Benchmark for C6H16ClIN2Zn (C2/c)

Volume
- calculated, rVV10: 10.5 Å³/atom
- calculated, r2SCAN+D3(BJ): 10.55 Å³/atom
- calculated, r2SCAN+D4: 10.7 Å³/atom
- calculated, SevenNet-l3i5+D3(BJ) (machine-learned potential): 10.14 Å³/atom
- measured: 10.90 Å³/atom (100 K, diffraction)